DFT results

When IrTe2 (P-3m1) is measured, the work function is 5.3 eV (single crystal, (001) face, 298 K, photoemission secondary-electron edge).
Q: What does GGA-PBE give for the (10-11) facet of trigonal IrTe2 (iridium ditelluride) (P-3m1, #164) (8.6 Å slab)?
A: The E_vac − EF is 4.9 eV.

Q: What does HSE give for a sheet of rhombohedral KYF2I2 (R3m, #160) (3 monolayers) (remark: doubtful)?
A: The E_vac − EF is 7.2 eV.